Simulation summary

Within r2SCAN, SiTe₃ in P4₁ is found to have a mean atomic volume of 34.8 Å³ per atom.
Ni₃TiO₅ in P6₃/mmc was studied in r2SCAN+U, where its mean atomic volume equals 11.3 Å³ per atom.
Within r2SCAN, CoVWN4 in P3m1 is found to have a mean atomic volume of 10.2 Å³ per atom.
MgSc₂O₄ in Fd3̄m was studied in r2SCAN, where its mean atomic volume equals 11.9 Å³ per atom.
Bi2AlO5 in P-1 was studied in r2SCAN+rVV10, where its mean atomic volume equals 13.1 Å³ per atom.
Within r2SCAN, CrNiAg₂ in Pma2 is found to have a mean atomic volume of 14.7 Å³ per atom.
ZnGeO2 in P212121 was studied in r2SCAN, where its mean atomic volume equals 14.5 Å³ per atom.
Bi₄As₂S₃ in C2/m was studied in r2SCAN+rVV10, where its mean atomic volume equals 27.1 Å³ per atom.
Zn₄As₂Se in P2/m was studied in r2SCAN+rVV10, where its mean atomic volume equals 21.0 Å³ per atom.
Cu₂NbSbO₆ in C2/m was studied in SCAN, where its mean atomic volume equals 13.6 Å³ per atom.
In₂SiS₅ in C2/m was studied in r2SCAN+rVV10, where its mean atomic volume equals 23.6 Å³ per atom.
Within r2SCAN+U, LiMn₂O₄ in P4₃32 is found to have a mean atomic volume of 10.1 Å³ per atom. In experiments on LiMn2O4 (Fd-3m), the volume is 10.01 Å³/atom (diffraction).
NiCu₆Sn in P6₃/mmc was studied in r2SCAN, where its mean atomic volume equals 12.6 Å³ per atom.
BaCaB4C4 in P4/mbm was studied in r2SCAN, where its mean atomic volume equals 12.0 Å³ per atom.
CuAu₂GeP₂ in Cmmm was studied in r2SCAN+rVV10, where its mean atomic volume equals 17.6 Å³ per atom.
ZrRuP₂ in Pnma was studied in r2SCAN+rVV10, where its mean atomic volume equals 15.8 Å³ per atom.